SnSSe [P3m1, #156] / GW (G0W0@PBE) / calculated widest gap near the Fermi level: 1.069 eV / calculated gap between filled and empty levels: 1.069 eV [experimental value: SnSSe (alloy, P-3m1): band gap = 1.59 eV (nanostructure, diffuse reflectance)]
intermetallic HfPt7 [C2/m, #12], neutral N at an interstitial site (N_i), 32-atom cell / PBEsol / density of states within about 0.4 eV of the Fermi level: 0.856 states/eV per atom
titanium vanadium oxide TiVO4 [Pmma, #51] / HSE06 / net moment: 0.17 μB per atom
titanium zinc nitride Ti3ZnN [P6_3/mmc, #194], (10-10) facet, 19.6 Å film / r²SCAN / surface energy: 2.13 J/m²